According to r²SCAN, BiO7Ru2Y (space group Imma) has a highest magnetic moment on any atom of 1.11 μ_B, a volume magnetization μ0M of 0.00 T and a ferromagnetic stabilization energy relative to the lowest competing magnetic order of -81 meV per magnetic atom. According to the study of a defect (r²SCAN, against HSE06's band edges), the Ga(i) defect in GeO4Sr2 (space group Pna2_1) has an E_form (mid-gap Fermi level, growth conditions favoring the defect) of 2.38 eV and an interstitial formation energy at mid-gap (elemental reference) of 2.14 eV. According to r²SCAN+rVV10, AgGaGe2Se6 (space group Cc) has an average volume per atom of 26.4 Å³ per atom. According to r²SCAN, an ordered Hf0.25Zr0.75Mo2O8(101) slab (space group C2) has a surface energy γ of 0.78 J m⁻². According to r²SCAN, SrMg3SiN4 (space group I41/a) has a magnetic moment per atom of 0.00 μB/atom. According to HSE06, Au2BaGeSe4 (space group I222) has an enthalpy of formation of -0.80 eV atom⁻¹. At the r²SCAN level, Sn2Ge2O7 (space group C2) shows an average volume per atom of 13.1 Å³ per atom. At the r²SCAN level, an InPd4Sb(110) slab (space group Pnma) shows a WF of 4.53 eV. At the r²SCAN level, O8SrTe3 (space group P4_2/m) shows a density of 6.21 g cm⁻³, a formation energy with respect to competing phases of -26 meV per atom and an energy of cohesion of 4.15 eV atom⁻¹. At the HSE06 level, InV3O9 (space group C2/c) shows an average volume per atom of 17.0 Å³ per atom. At the r²SCAN level, SmGaTe2 (space group P21/m) shows a formation energy of the most stable exchange antisite pair of 0.69 eV. According to r²SCAN, an ordered Cu2MgGeTe3.75S0.25(40-1) slab (space group Cm) (remark: may be polar) has a surface energy γ of 0.44 J m⁻². According to r²SCAN, ordered Mg0.5Cd0.5Se (space group P-4m2) has a density of 4.44 g cm⁻³, a formation energy with respect to competing phases of 5 meV per atom and an energy of cohesion of 3.07 eV atom⁻¹. At the HSE06 level, F48GeP16Pd3 (space group R3m) shows a calculated minimum vertical gap between the valence and conduction bands of 1.96 eV and a calculated SOC-corrected band gap of 1.80 eV. According to r²SCAN, BZr2 (space group P-6m2) has a density of 6.34 g cm⁻³, a formation energy with respect to competing phases of 21 meV per atom, an energy of cohesion of 6.37 eV atom⁻¹ and an electronic DOS g(EF) of 0.52 per eV per atom. According to r²SCAN+rVV10, CuRh2Zr (space group P4/mmm) has an enthalpy of formation of -0.65 eV atom⁻¹. At the r²SCAN level, an AgCu4Zr(210) slab (space group F-43m) shows a surface energy γ of 1.93 J m⁻². According to HSE06+D3, Li2O6SnTe (space group Pnn2) has a magnetic moment per atom of 0.00 μB/atom. At the G0W0 with spin-orbit coupling level, AgGaMgSe3 (space group Cm) shows a calculated band-gap energy of 1.59 eV. According to PET-MAD, on structures that it relaxed and DFT didn't, a CuGe4Hf4(11-2) slab (space group C2/m) (remark: on (11−2), with the saddle 0.50 eV below the gas) has a dissociative adsorption barrier of gas-phase H2O (MLIP, on MLIP-relaxed structures) of 0.00 eV. At the r²SCAN+rVV10 level, an In3O2Sc6(001) slab (space group I4/mmm) shows a surface energy γ of 0.89 J m⁻². According to r²SCAN, P in dilute solid solution in N2TaY (space group Pnma) has an enthalpy of solution of P substituting for N of 0.15 eV, an E_sol(P_N) at the solubility limit of 2.31 eV and a P_N defect relaxation volume ΔV_rel of 11.8 Å^3. At the r²SCAN+rVV10 level, Cd2Hf4N (space group Fd-3m) shows an average volume per atom of 18.0 Å³ per atom. According to r²SCAN+rVV10, ordered Cd0.2Zn0.8Te0.8Se0.2 (space group Imm2) has an enthalpy of formation of -0.58 eV atom⁻¹. According to r²SCAN, a Ba2Lu2O5(010) slab (space group Pbam) has an E_vac − E_VBM of 3.91 eV. According to HSE06+D3, zinc-blende SZn has an average volume per atom of 19.2 Å³ per atom. Experiment gives it a volume of 20.51 Å³/atom (diffraction). According to PBEsol, a CaGa2Pt4(100) slab (space group P4_2/mnm) has a surface energy γ of 1.55 J m⁻². According to r²SCAN, Pd2Rh (space group I4/mmm) has a modulus of rigidity (G) of 89 GPa and a Young's modulus E of 233 GPa. At the r²SCAN level, Cu24NiS32Sn4W3 (space group I-42m) shows a highest magnetic moment on any atom of 0.69 μ_B, a volume magnetization μ0M of 0.00 T, a magnitude of the spin polarization at the Fermi level of 57 % and a ferromagnetic stabilization energy relative to the lowest competing magnetic order of 6 meV per magnetic atom. At the r²SCAN level, a Mg3Nb2O8(111) slab (space group C2/c) shows a surface energy γ of 1.10 J m⁻². At the r²SCAN+rVV10 level, Cl24CrRh7Se36 (space group P1) (remark: the magnetic order is undecided) shows a magnetic moment per atom of 0.04 μB/atom. According to r²SCAN+U, K2V3O8 (space group P-1) (remark: the magnetic order is undecided) has a highest magnetic moment on any atom of 0.78 μ_B and a volume magnetization μ0M of 0.06 T. In experiments on K2V3O8 (P4bm), the ordered moment is 0.72 μB (single crystal, for V, 1.6 K, single-crystal neutron diffraction).